Calculated properties

Rb₂B₁₀O₁₄(OH)₄·H₂O (space group P1̄) / r2SCAN meta-GGA / volume: 10.8 Å³ per atom [measured: volume 10.92 Å³/atom (diffraction)]
Mn₃₁ReN₃₂ (space group Pm3̄m) / r2SCAN meta-GGA / bulk modulus K: 210 GPa
KAg23GdAl7F48 (space group P1) / r2SCAN meta-GGA (remark: the magnetic order is undecided) / magnetic moment per atom: 0.09 μ_B/atom
ZrPt₂Sn₃ (space group P4̄m2) / r2SCAN+rVV10 / calculated density: 10.59 g/cc / energy relative to the most stable decomposition products: 37 meV per atom / cohesive energy: 5.54 eV/atom / density of states at the Fermi level: 0.14 per eV per atom
Ti₂Co₂AlSi (space group P2₁/m) / r2SCAN meta-GGA / calculated Eg: 0.00 eV
Cs₄Bi₂O₅ (space group P2₁/m) / r2SCAN+rVV10 / volume: 26.3 Å³ per atom
CaTi2MoN4 (space group P63/mmc), (10-14) surface / r2SCAN meta-GGA / work function φ: 3.54 eV
W₆OBr₃Cl₇ (011̄8) (space group R32) / r2SCAN+rVV10 / E_vac − E_VBM: 5.04 eV
RuIr2Zn9 (space group I4/mmm) / r2SCAN meta-GGA / magnetic moment per atom: 0.00 μ_B/atom
TiWC₂ (space group R3m), hydrogen interstitial (Hᵢ) / r2SCAN meta-GGA (remark: in a cell of 12 atoms) / H–host binding energy for a single guest atom: -1.41 eV / partial atomic volume of a single added H atom: 3.0 Å³
CaV₄O₉ (space group P4/n) / r2SCAN+U / rigidity modulus: 47 GPa / E-modulus: 113 GPa
MoCoGe (space group F4̄3m) / r2SCAN meta-GGA / rigidity modulus: 79 GPa / E-modulus: 210 GPa
ZnHf₃V₈O₂₄ (space group P1̄) / HSE06 hybrid DFT / volume: 13.6 Å³ per atom
ThTaN₃ (100) (space group Pnma) / r2SCAN meta-GGA / γ_surf: 1.46 J/m²
YAlSiTe (space group P-3m1) / r2SCAN+rVV10 / magnetic moment per atom: 0.00 μ_B/atom
Ti₂Ir₃ (space group I4/mmm) / r2SCAN meta-GGA / calculated density: 15.04 g/cc / energy relative to the most stable decomposition products: 185 meV per atom / cohesive energy: 6.85 eV/atom / density of states at the Fermi level: 0.49 per eV per atom
BeP2 (space group C2/c) / HSE06 hybrid DFT / calculated Eg (direct): 1.66 eV
Ir₉HgSn₈Bi₂ (0001) (space group R3̄m) / r2SCAN meta-GGA / work function φ: 4.17 eV
NaLi3MoO5 (space group P-1) / r2SCAN+U / volume: 10.0 Å³ per atom
NiRhAs (space group P4/nmm) / r2SCAN meta-GGA / calculated density: 10.01 g/cc / energy relative to the most stable decomposition products: -40 meV per atom / cohesive energy: 4.75 eV/atom / density of states at the Fermi level: 0.14 per eV per atom [measured: density 10.19 g/cm³ (zaccariniite, Cu2Sb type, calculated from X-ray cell)]
HfMoO5 (space group C2/c), (100) surface / r2SCAN meta-GGA / E_vac − E_VBM: 7.52 eV
CaSn3O7 (space group P-1) / HSEsol / magnetic moment per atom: 0.00 μ_B/atom
Sb20S3F54 (space group P1) / HSE06 hybrid DFT / calculated Eg (direct): 4.15 eV / calculated Eg (with SOC): 4.08 eV
Zn₂SnGeN₄ (space group Pmn2₁) / r2SCAN meta-GGA / calculated density: 6.36 g/cc / energy relative to the most stable decomposition products: 11 meV per atom / cohesive energy: 3.86 eV/atom
KPa₂P₃ (space group P3̄m1) / r2SCAN meta-GGA / volume: 25.7 Å³ per atom
In3Te2Se (space group C2/m) / r2SCAN meta-GGA / volume: 35.3 Å³ per atom
LiCrSiO₄ (space group Cmcm) / r2SCAN+U / calculated density: 3.79 g/cc / energy relative to the most stable decomposition products: 37 meV per atom
CuGaSi2P4 (space group I-42m), (102) surface / r2SCAN+rVV10 / E_vac − E_VBM: 5.20 eV
Ta29AsN50 (space group Amm2), (010) surface / r2SCAN meta-GGA / γ_surf: 1.41 J/m²
CaLu₂Rh₂GeSi₂ (010) (space group Cmc2₁) / r2SCAN meta-GGA / γ_surf: 1.07 J/m²
Hg₁₂Zn₆MoO₁₇ (space group Cm) / r2SCAN meta-GGA / enthalpy of formation: -0.75 eV/atom
Li₄P₂Se₆ (space group P3̄1m) / HSE06 hybrid DFT / volume: 20.4 Å³ per atom